With vdW-DF3-opt2, we obtain for GaN (gallium nitride) a formation enthalpy of -0.61 eV per atom. Experiment gives it a formation enthalpy of -100 kJ/mol.
With r2SCAN, we obtain for hexagonal Pd₂Ni₃In₃ (P6̄2m, no. 189) a ρ_calc of 9.471 g/cc, a ⟨d_NN⟩ of 2.540 angstrom, a unit-cell edge length a of 6.374 angstrom, a c-axis length of 3.655 angstrom and a mean Ni-site bond distance (CN = 12) of 2.879 angstrom.
Calculations on tetragonal NbRh₂Hg (I4/mmm, no. 139) ((001) in-plane biaxial strain of +1%) with PBEsol yield an electronic DOS in a window of about ±0.2 eV centered on the Fermi energy of 0.425 states/eV per atom, a mean Fermi speed of 5.451 10⁵ m/s, an energy difference ΔE with respect to the unstrained lattice of 2.190 meV/atom and a half-trace of the in-plane stress tensor (compression negative) of 2.226 GPa.
With PBEsol+D3(BJ)-ATM+SOC, we obtain for rutile SnO2 (P42/mnm) (+0.75% biaxial strain in the (100) plane) a calculated energy gap of 0.98 eV. When unstrained SnO2 (rutile, P42/mnm) is measured, the band gap is 3.5 eV.
With r2SCAN, we obtain for hexagonal SrNi₂Ga₃ (P6/mmm, no. 191) a phonon-limited basal-plane resistivity at room temperature of 41.79 micro-ohm cm, a phonon resistivity ρ_ph parallel to c at room temperature of 24.05 micro-ohm cm, an electron-phonon mass enhancement parameter λ of 0.859 and an electronic mean free path at room temperature of 3.733 nm.
Calculations on tetragonal Zr₂PdCu₃In₂ (P4̄m2, no. 115) with r2SCAN yield a volume per atom of 16.7 A^3/atom.
With HSE06, we obtain for YWN3 (Pm) (+1.2% biaxial strain in the (001) plane) a calculated lowest direct bandgap of 1.640 eV.
Calculations on KGaF3 (P-1) with r2SCAN yield a volume per atom of 17.2 A^3/atom.
Calculations on cubic TeN₂ (Fd3̄m, no. 227) (at the lattice parameters of WN₂) with PBEsol (remark: without LO-TO splitting) yield a top zone-centre optical mode of 1195 cm^-1.
With LDA, we obtain for orthorhombic Si₄C₃Ge (Pmm2, no. 25) a volume per atom of 12.1 A^3/atom.
With r2SCAN, we obtain for orthorhombic Cd₄HgS₄Te (Imm2, no. 44) a formation enthalpy of -0.63 eV per atom.
Calculations on orthorhombic BePbPAs (I2₁2₁2₁, no. 24) with PET-OMAD-S (machine-learned potential) yield an incompressibility of 63 GPa.
With PET-OMAD-S (machine-learned potential), we obtain for trigonal MgPb₃Sn₂Se₆ (P3m1, no. 156) (remark: without LO-TO splitting) a top zone-centre optical mode of 229 cm^-1.
With MACE-MPA-0 (machine-learned potential), we obtain for tetragonal TiHfCN (I4̄m2, no. 119) a formation enthalpy of -1.40 eV per atom.
With PBEsol, we obtain for rhombohedral HgMg₄Se₂Te₃ (R3m, no. 160) a harmonic average of the effective mass of holes over crystal directions of 0.230 mₑ.
With r2SCAN, we obtain for tetragonal InB₃Sb₄ (P4̄m2, no. 115) an electronic DOS in a window of about ±0.2 eV centered on the Fermi energy of 0.079 states/eV per atom.
Calculations on tetragonal AgInTe₂ (silver indium telluride) (I4̄2m, no. 121) ((110) in-plane biaxial strain of +0.5%) with r2SCAN (remark: without LO-TO splitting) yield a top zone-centre optical mode of 207 cm^-1. In experiments on unstrained AgInTe2 (I-42d), the highest zone-centre phonon is 168 cm⁻¹ (far-infrared reflectivity).
With PET-OMAD-S (machine-learned potential), we obtain for orthorhombic BaSr₂CaSe₄ (Cmmm, no. 65) ((010) in-plane biaxial strain of -0.75%) an energy difference ΔE with respect to the unstrained lattice of 1.228 meV/atom and a half-trace of the in-plane stress tensor (compression negative) of -0.887 GPa.
Calculations on monoclinic Y₄AsP₂Se (P2/m, no. 10) ((001) in-plane biaxial strain of -0.75%) with PBEsol (remark: without LO-TO splitting) yield a top zone-centre optical mode of 310 cm^-1.
With HSE06, we obtain for orthorhombic TaTiW₆ (Cmmm, no. 65) an electronic DOS in a window of about ±0.2 eV centered on the Fermi energy of 0.579 states/eV per atom.
With PBEsol, we obtain for YVO4 (P4/nbm) a lowest Γ-point phonon frequency excluding acoustic modes (imaginary reported as negative) of 131.9 cm^-1, an average κ_L at room temperature of 4.914 W/(m K), a basal-plane (⊥ c) lattice thermal conductivity at room temperature of 4.843 W/(m K), a κ_L,c(300 K) of 5.057 W/(m K) and an average κ_L at room temperature (isotopically pure) of 4.917 W/(m K). In the lab, YVO4 (I41/amd) shows a thermal conductivity of 7 W/(m K) (single crystal, along a, undoped, approximate literature average), a thermal conductivity of 8.9 W/(m K) (in the basal plane, 295 K, quasi-one-dimensional flash method) and a thermal conductivity of 12.1 W/(m K) (along c, 295 K, quasi-one-dimensional flash method).
With PBEsol, we obtain for orthorhombic Rb₂Se (rubidium selenide) (Fdd2, no. 43) an ε(0) of 7.7.
Calculations on monoclinic Pb₃CdSe₄ (C2/m, no. 12) ((010) in-plane biaxial strain of -2.25%) with GFN1-xTB (tight binding) yield an energy difference ΔE with respect to the unstrained lattice of 9.522 meV/atom and a half-trace of the in-plane stress tensor (compression negative) of -2.737 GPa.
Calculations on Rh (rhodium) with HSEsol yield an electronic DOS in a window of about ±0.4 eV centered on the Fermi energy of 0.885 states/eV per atom.
Calculations on orthorhombic Ba₂Sr₃Pd (Immm, no. 71) with MS0 yield an electronic DOS in a window of about ±0.2 eV centered on the Fermi energy of 0.913 states/eV per atom.
Calculations on trigonal Nb₃Ge₂Sn (P3m1, no. 156) with r2SCAN yield a formation enthalpy of 0.44 eV per atom.
Calculations on tetragonal ScInN₂ (P4/nmm, no. 129) with RS-DDH yield a calculated lowest direct bandgap of 1.554 eV.
With PET-OMat-S (machine-learned potential), we obtain for tetragonal RbBaAgVSe₄ (I4̄, no. 82) a lowest Γ-point phonon frequency excluding acoustic modes (imaginary reported as negative) of 26.93 cm^-1.
Calculations on rhombohedral Zr₃SnSe₈ (R3̄m, no. 166) with HISS (remark: doubtful: it includes the strain energy of another functional's geometry) yield an enthalpy of mixing ΔH_mix from the R3̄m end members SnSe₂ and ZrSe₂ of 44.45 meV/atom.
With PBEsol, we obtain for monoclinic CsK₂Rb₂F₅ (C2/m, no. 12) (under uniaxial strain of -3% in the [001] direction) a calculated lowest direct bandgap of 5.801 eV.
With r2SCAN, we obtain for tetragonal Zr₂Nb₂Pd (I4/mmm, no. 139) an electronic DOS in a window of about ±0.2 eV centered on the Fermi energy of 0.873 states/eV per atom, an isotropically averaged Drude plasma energy of 4.689 eV, an intraband plasma frequency ω_p (E ∥ ab) of 5.072 eV, an unscreened plasma frequency along c of 3.811 eV, a ρ_0λ averaged over transport directions of 10.11 10⁻¹⁶ Ω m² and an in-plane ρ_0 × λ (⊥ c) of 8.613 10⁻¹⁶ Ω m².
With CHGNet 0.3.0 (machine-learned potential), we obtain for trigonal NiCu₂ (P3̄m1, no. 164) (under uniaxial strain of +0.75% in the [112̄0] direction) an energy difference ΔE with respect to the unstrained lattice of 0.264 meV/atom and a uniaxial tensile stress (negative in compression) of 1.002 GPa.